Mo2N [I41/amd], +1.6% uniaxial strain along [110] by PBEsol+DMFT => maximum long-time d-shell magnetic moment in the paramagnetic phase 0.118 μ_B, largest instantaneous d-shell magnetic moment 1.735 μ_B, quasiparticle mass renormalisation 1.148
AgBa$_{2}$B$_{2}$O$_{6}$ [C2/m, no. 12] by r2SCAN meta-GGA => real part of the complex refractive index at 589 nm 1.746, extinction coefficient at 589 nm 0.202, real part of the complex refractive index at 193 nm 2.160, extinction coefficient at 193 nm 0.287
TaNb5W4Al2 [I4mm] by PET-OMat-S (machine-learned potential) => lowest optical phonon frequency at Γ (imaginary shown as negative) 83.79 1/cm
BiY$_{2}$Te [Fd$\bar{3}$m, no. 227] by WC => D(E) averaged from about 0.4 eV below to about 0.4 eV above E$_{F}$ 0.429 states/eV per atom
InPdPtPr [P6$_{3}$mc, no. 186] by PET-OMat-S (machine-learned potential) => E$_{f}$ -0.84 eV per atom
Sc$_{6}$SnTe$_{10}$ [R$\bar{3}$m, no. 166] by rVV10 => computed energy gap 0.26 eV
Mn$_{2}$CaO$_{5}$ [Pmmn, no. 59] by r2SCAN meta-GGA (remark: not the ground state) => mean atomic volume 10.4 A^3/atom
AlTa$_{2}$Se$_{2}$ [R$\bar{3}$m, no. 166] by r2SCAN+D3(BJ) => computed energy gap 0.00 eV
Co$_{4}$Pd$_{4}$Si$_{3}$Ge [Pm, no. 6] by r2SCAN meta-GGA => D(E) averaged from about 0.4 eV below to about 0.4 eV above E$_{F}$ 0.481 states/eV per atom, spin polarization P close to the Fermi level -28.51 %, maximum spin magnetic moment on a single atom 1.534 μ_B
magnesium metagermanate (MgGeO$_{3}$) [Pbca, no. 61], (001) plane strained biaxially by -2.25% by r2SCAN meta-GGA (remark: without LO-TO splitting) => ω$_{max}$(Γ) 935 1/cm; vs lab value: unstrained MgGeO3 (Pbca): highest zone-centre phonon = 903 cm⁻¹ (powder, micro-Raman spectroscopy)
Ru2Cu3 [R-3m] by r2SCAN meta-GGA => E$_{f}$ 0.14 eV per atom
Co7Au [Fm-3m] by DFT (PBEsol) (remark: doubtful: the cell is unstable against strain in DFT) => longitudinal sound velocity v$_{l}$ (polycrystalline) 5.779 km/s, transverse wave speed c$_{T}$ in a polycrystalline solid 3.069 km/s, Θ$_{D}$ (elastic) 455.7 K
NbLa$_{3}$O$_{7}$ [Cmcm, no. 63] by MACE-MPA-0 (machine-learned potential) => mean atomic volume 15.2 A^3/atom; vs lab value: volume = 15.01 Å³/atom (diffraction)
SnCr$_{2}$NiO$_{6}$ [R3, no. 146] by r2SCAN meta-GGA => theoretical density 6.036 g/cm³, average nearest-neighbor distance ⟨d$_{NN}$⟩ 1.987 Å, a-axis lattice constant 5.113 Å, c-axis lattice parameter 13.76 Å, average distance from the Ni site to its 6 nearest neighbors 2.077 Å
Nb$_{3}$B$_{4}$ [Immm, no. 71] by DFT-LDA => D(E) averaged from about 0.2 eV below to about 0.2 eV above E$_{F}$ 0.284 states/eV per atom
Mn$_{6}$PdFe$_{2}$ [C2/m, no. 12], (001) plane strained biaxially by +1.6%, remaining dimensions unchanged by DFT (PBEsol) (remark: not the ground state; doubtful) => total magnetic moment per atom 0.19 μB per atom